Calculated properties

We ran r²SCAN on Nb (P63/mmc) and found that its density of states within about 0.4 eV of the Fermi level is 0.798 states/eV per atom.
We ran HSE06 on the (10-10) surface plane of Rh-Ni compound Rh2Ni (P-3m1) (6.8 Å film) and found that its calculated band gap is 0.00 eV.
When ordered Ta0.5Nb1.5C(100) surface (Pmn21) (7.7 Å film) is calculated with PBEsol, the surface energy is 3.48 J/m².
When a neutral vacant indium site in InBPAs (Pmm2) (32-atom cell, from the pure elements) is calculated with HSE06 (remark: doubtful: it includes the strain energy of another functional's geometry), the formation energy is 0.58 eV.
We ran LDA on Pd substituting for Ni (11-fold site) in Ni2Ge (P63/mmc) (1 in 24) and found that its density of states within about 0.4 eV of the Fermi level is 0.550 states/eV per atom.
We ran PBEsol on AcHO2(100) surface (P21) (17.0 Å film) and found that its calculated band gap is 3.20 eV.
We ran HSE06+D3(BJ) on a neutral vacant tin site (next to 3 S and 3 Se) in TiSnSSe3 (P3m1) (36-atom cell, from the pure elements) (remark: doubtful: it includes the strain energy of another functional's geometry) and found that its formation energy is 2.30 eV.
We ran r²SCAN on CuAgZnSnS4 (P21) and found that its density is 4.681 g/cm³, its mean distance to the nearest neighbour is 2.327 Å, its lattice constant a is 6.822 Å, its lattice constant b is 6.490 Å, its lattice constant c is 7.751 Å and its β of the conventional cell is 90.35 °.
When NaLi2Nb3Rh3In3 (Imm2) is calculated with DD-PBE0, the calculated band gap is 0.71 eV.
We ran vdW-DF-C09 on Co6AlGe (cobalt aluminum germanide) (P4/mmm) and found that its density of states within about 0.4 eV of the Fermi level is 1.315 states/eV per atom, its spin polarisation near the Fermi level is -64.41 % and its largest spin moment on one atom is 1.555 μB.
In the lab, undoped Bi4Si3O12 (I-43d) shows an optical gap of 4.35 eV (single crystal, transmission cut-off wavelength). When a chromium substitutional on silicon in eulytine (Bi4Si3O12) (1 in 6) is calculated with revTPSS, the calculated widest gap near the Fermi level is 1.513 eV and the calculated gap between filled and empty levels is 1.513 eV.
When the (101) surface plane of Hf-Ru-Zn compound Hf5Ru4Zn (P4/mmm) (12.6 Å film) is calculated with PBEsol (remark: doubtful), the density of states within about 0.2 eV of the Fermi level is 0.587 states/eV per atom.
When Mn4Co6SiGe (Amm2) is calculated with r²SCAN, the volume is 11.4 Å³ per atom.
When BaMgZn2 (R-3m) is calculated with MVS, the density of states within about 0.4 eV of the Fermi level is 0.652 states/eV per atom.
We ran LDA on a neutral sulfur antisite on the selenium site in ordered ScSe0.8S0.2 (I4/m) (30-atom cell, from the pure elements) (remark: doubtful: it includes the strain energy of another functional's geometry) and found that its formation energy is -0.59 eV.
We ran r²SCAN on Sc3InHf2N6 (scandium indium hafnium nitride) (Pm) and found that its density of states within about 0.4 eV of the Fermi level is 0.182 states/eV per atom.